First-principles data

We ran HSE03 on the (001) facet of α-cristobalite GeO2 (P4_12_12) (5.5-Å-thick slab) and found that its computed bandgap energy is 3.51 eV. Experiment gives bulk GeO2 (rutile, P42/mnm) a band gap of 4.68 eV (10 K, optical absorption).